Calculated properties

| compound | space group | theory | volume per atom [Å^3/atom] | measured |
|---|---|---|---|---|
| ZnCu<sub>2</sub>Ca<sub>2</sub>O<sub>2</sub>S<sub>2</sub> | I4/mmm | SevenNet-l3i5+D3(BJ) (machine-learned potential) | 14.1 | - |
| rock-salt InP | Fm-3m | BLYP | 23.6 | InP (F-43m): volume 25.41 Å³/atom (diffraction) |